Computed values

r²SCAN gives Rb2SnF6 [P-3m1] a volume of 17 Å³/atom.
r²SCAN+rVV10 predicts that TiMoBC [Cmcm] has a volume of 10 Å³/atom.
GGA-PBE predicts that La2MgAl3 [R-3m] has a volume of 24 Å³/atom.
r²SCAN gives Yb2InSn2 [P4bm] a volume of 27 Å³/atom.
r²SCAN+rVV10 gives NaLi4InO4 [Pmmn] a volume of 12 Å³/atom.
r²SCAN predicts that LiMg2Pd5B2 [P4/mbm] has a volume of 13 Å³/atom.
r²SCAN+D4 gives Hg2CdCl2F4 [P-3m1] a volume of 21 Å³/atom.
r²SCAN predicts that Cs4CaF6 [R-3m] has a volume of 25 Å³/atom.
r²SCAN+rVV10 gives La2PdSb2 [P-4m2] a volume of 30 Å³/atom.
r²SCAN+rVV10 gives Na4Au3 [I-43d] a volume of 23 Å³/atom.
optB86b-vdW predicts that InGaS3 [P-3m1] has a volume of 23 Å³/atom.
r²SCAN+rVV10 gives Tl2(IO3)I [P-1] a volume of 23 Å³/atom.
r²SCAN predicts that K3PtGe4 [Pmmn] has a volume of 30 Å³/atom.
r²SCAN+rVV10 gives RbAuP [Cmce] a volume of 28 Å³/atom.
r²SCAN+rVV10 gives Ba2ZrN2Cl2 [I4/mmm] a volume of 22 Å³/atom.
r²SCAN predicts that InPS4 [I-4] has a volume of 25 Å³/atom. Experiment gives InPS4 (I-4) a volume of 23.87 Å³/atom (diffraction).